CaCl2-type CaBr2 (Pnnm), +2.4% biaxial strain in the (100) plane; PBE+D3(BJ) (remark: without LO-TO splitting); top optical phonon: 202 cm-1
trirutile lithium hexafluorotitanate; r2SCAN meta-GGA (remark: without LO-TO splitting); top optical phonon: 710 cm-1
BiSbSe₂Te (#160); DFT-LDA (remark: without LO-TO splitting); top optical phonon: 186 cm-1; vs measured: highest zone-centre phonon 186.6 cm⁻¹ (5 K, polarised Raman scattering)
AgW₃ (#10); GGA-PBE (remark: without LO-TO splitting); top optical phonon: 201 cm-1
zinc-blende SiGe (#216), +2.4% biaxial strain parallel to (110); Tersoff (force field) (remark: without LO-TO splitting); top optical phonon: 437 cm-1; vs measured: Si0.5Ge0.5 (diamond-type random alloy, Fd-3m): highest zone-centre phonon 490 cm⁻¹ (film, 300 K, Raman scattering)
thiospinel magnesium thiochromite; r2SCAN meta-GGA (remark: without LO-TO splitting); top optical phonon: 384 cm-1
Pb2TeS (R-3m), +3% biaxial strain in the (0001) plane, other dimensions held; PET-OMat-S (machine-learned potential) (remark: without LO-TO splitting); top optical phonon: 143 cm-1
Pb2HfSnO6 (I4mm); GGA-PBEsol (remark: without LO-TO splitting); top optical phonon: 801 cm-1
InBSb₂ (#160); PET-MAD-S 1.6 (machine-learned potential) (remark: without LO-TO splitting); top optical phonon: 541 cm-1
cobalt chloride (#164); rVV10 (remark: without LO-TO splitting); top optical phonon: 249 cm-1
Ga₂Ca (#194), +2% (0001) biaxial strain, out-of-plane dimension fixed; GGA-PBEsol (remark: without LO-TO splitting); top optical phonon: 230 cm-1
AlGaCu₂O₄ (#10); SevenNet-l3i5+D3(BJ) (machine-learned potential) (remark: without LO-TO splitting); top optical phonon: 744 cm-1
Cu₄AgCo (#8); PET-OMat-S (machine-learned potential) (remark: without LO-TO splitting); top optical phonon: 238 cm-1
rhombohedral LaGaO₃ (#167), +2.4% biaxial strain parallel to (0001); GGA-PBE (remark: without LO-TO splitting); top optical phonon: 616 cm-1
Os₄CdB₄Pb (#65); PET-OMat-S (machine-learned potential) (remark: without LO-TO splitting); top optical phonon: 720 cm-1
TiZrHfN₃ (#156); PET-OMAD-S (machine-learned potential) (remark: without LO-TO splitting); top optical phonon: 558 cm-1
Ag₃Cl₂Br (#71); revPBE (remark: without LO-TO splitting); top optical phonon: 140 cm-1
B20 cobalt monosilicide, -3% (001) biaxial strain, out-of-plane dimension fixed; GGA-PBEsol (remark: without LO-TO splitting); top optical phonon: 496 cm-1; vs measured: unstrained CoSi (B20 cubic, P213): highest zone-centre phonon 423.4 cm⁻¹ (single crystal, 40 K, inelastic neutron scattering)
niobium phosphide (#109); MACE-MPA-0 (machine-learned potential) (remark: without LO-TO splitting); top optical phonon: 280 cm-1; vs measured: highest zone-centre phonon 391 cm⁻¹ (single crystal, Raman at room temperature)
berlinite-type gallium phosphate, under an applied pressure of 16 GPa; DFT-LDA (remark: without LO-TO splitting); top optical phonon: 1188 cm-1
Al₆CuPt₂ (#139); EAM (force field) (remark: without LO-TO splitting); top optical phonon: 291 cm-1
ZnSnO₂ (#160); MACE-MPA-0 (machine-learned potential) (remark: without LO-TO splitting); top optical phonon: 515 cm-1
SnSb2S2Te2, sheet, +0.5% biaxial strain in its plane; PET-OMAD-S (machine-learned potential) (remark: without LO-TO splitting); top optical phonon: 234 cm-1
ZnHg₂STe₂ (#44); Stillinger-Weber (force field) (remark: without LO-TO splitting); top optical phonon: 406 cm-1
CdI2-type tin diselenide; PBE+D3(BJ) (remark: without LO-TO splitting); top optical phonon: 240 cm-1
tetragonal SrTiO3 (I4/mcm); GGA-PBE (remark: without LO-TO splitting); top optical phonon: 791 cm-1; vs measured: SrTiO3 (cubic perovskite, Pm-3m): highest zone-centre phonon 544 cm⁻¹ (single crystal, 300 K, infrared ellipsometry)
InSbSe2Te (R3m); MACE-MPA-0+D3(BJ) (machine-learned potential) (remark: without LO-TO splitting); top optical phonon: 196 cm-1
RbKH₂ (#123); vdW-DF-C09 (remark: without LO-TO splitting); top optical phonon: 795 cm-1
MoZrN₂ (#156); PET-OMAD-S (machine-learned potential) (remark: without LO-TO splitting); top optical phonon: 733 cm-1
OsPAs (#31), under an applied pressure of 2 GPa; GGA-PBE (remark: without LO-TO splitting); top optical phonon: 472 cm-1
AlCuRu (#216), -3% biaxial strain parallel to (111); PET-MAD-S 1.6 (machine-learned potential) (remark: without LO-TO splitting); top optical phonon: 297 cm-1
bismuth telluroiodide, 2D slab; r2SCAN meta-GGA (remark: without LO-TO splitting); top optical phonon: 154 cm-1